Computed values

[GGA-PBE] CoCu [C2/m]: density of states within about 0.2 eV of the Fermi level = 0.977 states/eV per atom, mean Fermi velocity = 2.651 10⁵ m/s, spin polarisation near the Fermi level = -63.94 %, largest spin moment on one atom = 1.626 μB
[MACE-MPA-0 (machine-learned potential)] W₂MoN₃ [P6̄m2], Sb_W defect, on 1 of 8 sublattice sites: substitution energy = 4.8 eV
[PBE+D3(BJ)] BiSbSe₂Te [R3m]: volume = 29 Å³/atom
[GGA-PBEsol] Hf2TiSnO8 [Immm], neutral Ti-on-Hf antisite, 24-atom cell: mean outward shift of the defect site's first shell of neighbours = -0.069 Å, largest shift of a host atom = 0.097 Å
[DFT-LDA] aluminum oxide chloride [Pmmn], N_O defect, on 1 of 8 sublattice sites (remark: doubtful: it includes the strain energy of another functional's geometry): substitution energy = 5.3 eV
[r2SCAN meta-GGA] CaMnSi [P4/nmm]: density of states within about 0.4 eV of the Fermi level = 0.663 states/eV per atom, spin polarisation near the Fermi level = -27.84 %, largest spin moment on one atom = 2.623 μB; vs experimental value: ordered moment 2.84 μB (powder, for Mn, neutron diffraction)
[GGA-PBEsol] Ti2TaAl5 [P4/mmm]: lattice constant a = 3.912 Å, lattice constant c = 8.259 Å
[GGA-PBEsol] AuGaAl [R3̄m]: density of states within about 0.2 eV of the Fermi level = 0.283 states/eV per atom